First-principles data

monoclinic ordered Ga0.5Al0.5As (P21/m) by HSE06 -> calculated electronic band gap 0.84 eV
K2NiF4-type dicalcium silicate, uniaxially strained by +0.8% along [110] by B3PW91 -> calculated electronic band gap 6.44 eV
hexagonal scandium cobalt aluminum germanide (Sc3CoAl3Ge2) (P-62m), +0.5% biaxial strain parallel to (10-10) by r2SCAN -> frequency of the lowest Γ-point optical mode (negative values denote imaginary frequencies) 171.8 cm-1
CaPdAgGa (R3m) by PBEsol -> formation enthalpy -0.49 eV atom⁻¹
cubic palladium phosphide (Pd2P) (Fm-3m) by r2SCAN -> density of electronic states g(E) within roughly 0.2 eV on either side of the Fermi level 0.643 states/eV per atom, ⟨vF⟩ 6.116 10⁵ m/s, shear modulus (VRH average) 39.58 GPa, polycrystalline Young's modulus (Hill) 110.1 GPa, elastic constant C11 217.3 GPa, elastic constant C12 144.8 GPa
delafossite AgAlO2 (R-3m), at 3 GPa by HSE06 -> mean atomic volume 10.9 Å³ per atom [observed: AgAlO2 (P63/mmc) at ambient pressure: volume 11.09 Å³/atom (diffraction)]
trigonal TaTi2Co9 intermetallic (P-3m1) by PBEsol -> formation enthalpy -0.29 eV atom⁻¹
orthorhombic Cu3Ni3Sn2 intermetallic (Fmmm), -3% biaxial strain parallel to (100) by r2SCAN -> density of electronic states g(E) within roughly 0.2 eV on either side of the Fermi level 0.479 states/eV per atom, strain energy per atom 13.77 meV atom⁻¹, average in-plane normal stress (+ tensile, − compressive) -6.149 GPa
tetragonal lanthanum iron germanide (LaFe2Ge2) (I4/mmm), uniaxially strained by +0.8% along [100] by HSE06 -> calculated electronic band gap 0.00 eV [observed: unstrained LaFe2Ge2 (I4/mmm): band gap 0 eV (a metal, no gap)]
Li2TlCl3 (Immm) by BEEF-vdW -> electron effective mass m* 0.61 m₀
rhombohedral cadmium beryllium zinc sulfide (CdBeZn2S4) (R3m), in the MgBeZn2S4 lattice by HSE12 -> calculated minimum direct band gap 3.432 eV
tetragonal tantalum silicide (Ta3Si) (I4/mmm) by r2SCAN (remark: doubtful) -> ⟨vF⟩ 3.345 10⁵ m/s
tetragonal RuSn2 intermetallic (I4/mcm) by GAM -> formation enthalpy -0.22 eV atom⁻¹
orthorhombic ordered In0.25Al0.75P0.25Sb0.75 (Pmm2) by PET-OMat-S (machine-learned potential) -> mean atomic volume 28.9 Å³ per atom
Y3Au2Ga (P4/mmm), +0.75% uniaxial strain along [100] by MACE-MPA-0 (machine-learned potential) (remark: without LO-TO splitting) -> top zone-centre optical mode 143 cm-1
monoclinic silica (SiO2) (P21/c), -1.6% biaxial strain parallel to (001) by r2SCAN -> frequency of the lowest Γ-point optical mode (negative values denote imaginary frequencies) 27.15 cm-1, average electronic part of the relative permittivity 2.222, polarization-averaged long-wavelength refractive index 1.490 [observed: unstrained SiO2 (amorphous): electronic permittivity 2.15 (high-frequency dielectric constant); unstrained SiO2 (quartz, P3121): refractive index 1.553 (at 589.3 nm, 293 K)]
TaPd5 (C2/m) by r2SCAN -> mean atomic volume 15.1 Å³ per atom
orthorhombic strontium lutetium silver selenide (SrLuAgSe3) (Cmcm) by PBEsol -> frequency of the lowest Γ-point optical mode (negative values denote imaginary frequencies) 37.26 cm-1, average electronic part of the relative permittivity 7.901, polarization-averaged long-wavelength refractive index 2.811
CdHgTe2 (Pmc21) by OFR2 -> formation enthalpy -0.31 eV atom⁻¹
Zr2N2Se (P-3m1) by r2SCAN -> cell length a 3.649 Å, cell length c 6.657 Å, mass density 6.261 g/cm³, average distance from each atom to its closest neighbor 2.305 Å
LaNiGe3 (I4mm) by r2SCAN -> mean atomic volume 18.8 Å³ per atom
trigonal tantalum niobium vanadium nitride (Ta2Nb2VN5) (P3m1) by rSCAN -> density of electronic states g(E) within roughly 0.2 eV on either side of the Fermi level 0.067 states/eV per atom
YIrZn (Cmcm) by HISS -> density of electronic states g(E) within roughly 0.2 eV on either side of the Fermi level 0.383 states/eV per atom
orthorhombic Cd2Al intermetallic (Cmmm) by HSE06 (remark: without LO-TO splitting) -> top zone-centre optical mode 187 cm-1
ScAl5N6 (P3m1) by PET-OMAD-S (machine-learned potential) -> frequency of the lowest Γ-point optical mode (negative values denote imaginary frequencies) 89.75 cm-1, mean phonon thermal conductivity κph at a temperature of 300 K 100.2 W/m-K, κ_lat ⊥ c at 300 K 127.5 W/m-K, phonon thermal conductivity along the c-axis at 300 K 45.48 W/m-K, directionally averaged lattice thermal conductivity at 300 K without isotope scattering 100.3 W/m-K
cubic ScHfMo4 intermetallic (F-43m) by PBEsol (remark: without LO-TO splitting) -> top zone-centre optical mode 332 cm-1
NiAs-type scandium monotelluride (P63/mmc) by PBEsol -> mean atomic volume 24.6 Å³ per atom
orthorhombic ordered AlAs0.25Sb0.75 (Pmm2) by HSE06 -> calculated minimum direct band gap 1.487 eV
rhombohedral Cu3Co intermetallic (R-3m) by PBEsol -> net magnetic moment μ 0.33 μB/atom
orthorhombic W3Zn2CdIn6 intermetallic (Fmmm) by vdW-DF3-opt2 -> density of electronic states g(E) within roughly 0.4 eV on either side of the Fermi level 0.310 states/eV per atom
monoclinic Ag2Pd2Ni intermetallic (P2/m) by PBEsol -> density of electronic states g(E) within roughly 0.4 eV on either side of the Fermi level 0.934 states/eV per atom, degree of spin polarisation around EF -37.67 %, maximum phonon frequency at Γ (simulation cell) 247.6 cm-1, maximum site-projected spin moment 0.646 μB, excess enthalpy over a mechanical mixture of R-3m Pd4Ni and R-3m Ag4Ni -11.57 meV atom⁻¹
Zn2SnSiAs2P2 (P1) by PBEsol -> maximum phonon frequency at Γ (simulation cell) 448.2 cm-1, excess enthalpy over a mechanical mixture of I-4 Zn2SnSiAs4 and I-4 Zn2SnSiP4 2.592 meV atom⁻¹